Calculated properties

hexagonal VPdAs (P-62m, hexagonal) | r²SCAN | shear modulus 50 GPa | Young's modulus 134 GPa
orthorhombic silver metasilicate (P2$_{1}$2$_{1}$2$_{1}$, orthorhombic), no spin | r²SCAN | theoretical band gap 1.0 eV
orthorhombic AlHfVO$_{6}$ (P2$_{1}$2$_{1}$2$_{1}$, orthorhombic) | r²SCAN | theoretical band gap 1.7 eV
tetragonal FePd$_{2}$ (I4/mmm, tetragonal) | r²SCAN | volume 14 Å³ per atom
monoclinic Y$_{2}$O$_{2}$(O$_{2}$) (P2$_{1}$/c, monoclinic) | r2SCANh | volume 12 Å³ per atom
tetragonal AlTiTaN$_{4}$ (I4/mmm, tetragonal) | r²SCAN | net magnetic moment 0.0 μB per atom
Pt3RhO5 (P42/m) | r²SCAN | volume 12 Å³ per atom
cubic SrFe$_{6}$WO$_{13}$ (Fm-3, cubic) | r2SCAN+U | formation energy -1.8 eV per atom
rhombohedral vanadium(II) oxide (R-3m, rhombohedral) | HSE | formation energy -2.5 eV per atom [measured: VO (face-centred cubic, Fm-3m): formation enthalpy = -431.8 kJ/mol (298 K)]
triclinic Bi$_{2}$O$_{2}$(SeO$_{3}$) (P1, triclinic), no spin | r2SCAN+rVV10 | volume 15 Å³ per atom [measured: Bi2O2(SeO3) (Aem2): volume = 15.91 Å³/atom (293 K, diffraction)]
K2Sr3Si8 (P-43m) | r²SCAN | formation energy -0.2 eV per atom
MnFeF5 (P-1) | r2SCAN+U | bulk modulus 62 GPa
hexagonal indium(II) sulfide (P6$_{3}$/mmc, hexagonal) | r2SCAN+rVV10 | volume 26 Å³ per atom [measured: InS (Pnnm): volume = 23.29 Å³/atom (diffraction)]
fluorite-type SrCl2 (Fm-3m) | r²SCAN | formation energy -2.9 eV per atom [measured: formation enthalpy = -828 kJ/mol (standard enthalpy, from Born-Haber cycle data)]
monoclinic ScGaHfO$_{5}$ (Pm, monoclinic) | r²SCAN | volume 13 Å³ per atom
(0 2 1) orthorhombic Nb$_{2}$WCoB$_{3}$ surface (Cmcm, orthorhombic) | r²SCAN | surface energy 3.6 J/m²
(1 0 0) orthorhombic praseodymium(III) hydride surface (Pnnm, orthorhombic) | GGA-PBEsol | surface energy 0.9 J/m²
hexagonal CaBi (P6$_{3}$/mmc, hexagonal) | the learned potential PET-MAD, at its own relaxed structure and not DFT's | volume in a learned potential, at its own relaxed structure 34.80 Å³ per atom | formation energy in a learned potential, at its own relaxed structures -0.938 eV per atom | energy above rivals in a learned potential, at its own relaxed structures -13 meV per atom
trigonal Ni$_{2}$Sc$_{2}$O$_{5}$ (P-3, trigonal) | r2SCAN+U | largest atomic moment 1.67 μB | magnetisation 0.00 T | lead of parallel spins over the best other order -51 meV per magnetic atom
monoclinic Zn$_{2}$BeIn$_{4}$Te$_{9}$ (C2, monoclinic) | HSE | theoretical band gap 1.6 eV
monoclinic RuSF$_{2}$ (P2$_{1}$, monoclinic) | r2SCAN+rVV10 | volume 14 Å³ per atom
Ge2MoO7 (P21/c) | r2SCAN+rVV10 | formation energy -1.9 eV per atom
MoS3 (P1) | r2SCAN+rVV10 | formation energy -0.7 eV per atom [measured: MoS3 (phase not stated): formation enthalpy = -257.3 kJ/mol (298 K)]
LiN2O6Rb (P2_12_12_1) | r²SCAN | bulk modulus 13 GPa
hexagonal Zr$_{6}$Pb$_{3}$C$_{2}$O (P6$_{3}$/mcm, hexagonal) | r²SCAN | shear modulus 63 GPa | Young's modulus 162 GPa
trigonal Li$_{2}$Zn$_{3}$P$_{2}$H$_{2}$ (P-3m1, trigonal) | r²SCAN | net magnetic moment 0.0 μB per atom
hexagonal PdCu$_{2}$Sb$_{2}$ (P6$_{3}$/mmc, hexagonal) | r2SCAN+rVV10 | formation energy 0.0 eV per atom
monoclinic TeSe$_{2}$ (C2, monoclinic) | r2SCAN+D4 | net magnetic moment 0.0 μB per atom
hexagonal YTi$_{3}$N$_{5}$ (P6$_{3}$/mmc, hexagonal) | r²SCAN | formation energy -1.6 eV per atom
orthorhombic Y$_{2}$Ni$_{2}$O$_{5}$ (Cmcm, orthorhombic) | r2SCAN+U | largest atomic moment 1.67 μB | magnetisation 0.00 T | lead of parallel spins over the best other order -3 meV per magnetic atom
needle-like strontium hafnium selenide (Pnma, orthorhombic) | r2SCAN+rVV10 | density 6.56 g/cm³ | energy above competing phases 2 meV/atom | cohesive energy 5.23 eV/atom
orthorhombic ScVSi$_{4}$ (Amm2, orthorhombic) | r²SCAN | formation energy -0.4 eV per atom